tetragonal BaAgInSn₂(112) surface (I4mm) by r2SCAN (remark: on the In side of (112), C next to In, H to Ba, In and Sn) -> energy of CH4's fragments side by side in r2SCAN 1.09 eV
tetragonal NaBa₄CuO₄(CO₃)₂ (I-42m) by HSE06 -> net moment 0.0 μB per atom
triclinic Ba₅SnIr₄O₁₈ (P1) by r2SCAN -> volume 16 Å³ per atom
cubic Lu₂IrIn (Fm-3m) by r2SCAN+rVV10 -> shear modulus 38 GPa, Young's modulus 103 GPa
monoclinic Rh₇Bi₄S₄(001) surface (C2/m) by BEEF-vdW, on RPBE's structures -> adsorption energy of OOH by BEEF-vdW 3.63 eV
hexagonal ZnTi₄N₃ (P6₃/mmc), dilute solid solution of zirconium by r2SCAN -> heat of solution of Zr -0.98 eV, heat of solution of Zr at saturation 0.66 eV, change of volume by one atom of Zr 3.2 Å³
Heusler LiNi₂Ge(110) surface by RPBE -> adsorption energy of OH by RPBE -0.64 eV, adsorption energy of Cl by RPBE -1.52 eV, adsorption energy of Cl less that of OH by RPBE -0.879 eV
orthorhombic CeTc₄P₂ (Cmmm) by r2SCAN -> net moment 0.0 μB per atom
C6H5N3 (P21/m), (001) surface by r2SCAN -> surface energy 0.0 J/m²
tetragonal Mg₂SnGeP₄ (I-4) by r2SCANh -> energy of formation -0.4 eV per atom
P4O3S6 (P21/m) by DD-r2SCANH -> excess of the least direct gap over the band gap by DD-r2SCANH 0.00 eV
wurtzite-derived BeSiN₂ by r2SCAN -> volume 8 Å³ per atom [measured: volume 8.36 Å³/atom (diffraction)]
tetragonal Ag₂InGaS₄ (I-4) by DD-r2SCANH with spin-orbit coupling -> excess of the least direct gap over the band gap by DD-r2SCANH 0.00 eV
monoclinic In₂Cr₃O₈ (C2/m) by HSE06 -> calculated band gap 0.7 eV
orthorhombic UCoGe (Pnma) by r2SCAN (remark: the magnetic order is undecided) -> net moment 0.4 μB per atom [measured: net moment 0.02 μB/atom (extrapolated to 0 K, at 2 K and above, by SQUID magnetometry, on an annealed single crystal)]
MgTi2N3 (Pnma), (010) surface, slab: large by r2SCAN -> adsorption energy of O by r2SCAN 0.068 eV
triclinic Y₇Cu₃Te₁₂ (P1) by r2SCAN -> density 5.65 g/cm³, energy above competing phases 17 meV/atom, cohesive energy 4.43 eV/atom
rhombohedral InSbTe₃ (R3m) by rev-vdW-DF2 -> energy of formation -0.2 eV per atom
orthorhombic Ba₂Si₅N₈ (Pmn2₁), gap: HSE06, wavelength: 589, thickness: 500 by an independent-particle absorption spectrum (r2SCAN, shifted to HSE06's gap) -> calculated height of the onset of absorption above the band gap 0.37 eV, refractive index at 589 nm 2.14, birefringence at 589 nm 0.017
ZnBeTe2 (P-4m2), (112) surface by r2SCAN+rVV10 -> surface energy 0.5 J/m²
anatase TiO₂ by r2SCAN+U -> bulk modulus 198 GPa [measured: bulk modulus 179 GPa (anatase, K' refined as 4.5, high-pressure X-ray diffraction)]
orthorhombic Sc₄Bi₃Te(201) surface (Cmmm) by r2SCAN+rVV10 -> work function 3.8 eV
pyrochlore Lu₂V₂O₇ (Fd-3m) by r2SCAN+U -> volume 11 Å³ per atom
β-NiZn (Pm-3m) by r2SCAN (remark: the magnetic order is undecided) -> net moment 0.1 μB per atom